Crystal & Symmetry & Case & observed & Theory & Remark & Volume [Å³/atom] \\
\hline
intermetallic CaPt$_2$AlSn & P4/nmm & +2% uniaxial deformation along [110] & - & CHGNet 0.3.0 (machine-learned potential) & - & 20.7 \\
Sr3Nb2O8 & R-3m & - & - & SevenNet-0 (machine-learned potential) & - & 16.4 \\
intermetallic TiTaNiGa$_5$ & P4/mmm & - & - & HSE12 & doubtful & 15.2 \\
cubic Mn3Ga & Fm-3m & at 6 GPa & - & PBEsol & - & 11.4 \\
B2 TiAu & Pm$\bar{3}$m & - & volume = 17.23 Å³/atom (diffraction) & MS0 & - & 17.0 \\
intermetallic Sc$_3$CoAg$_2$ & Cmmm & biaxial ε$_∥$ = +1.2%, (001) plane & - & HSE06 & - & 18.6 \\
As1 Sc4 Te4 & C2/m & - & - & HSEsol & - & 25.4 \\
intermetallic Zr$_2$ScNi$_3$ & Immm & - & - & PBEsol & - & 15.9 \\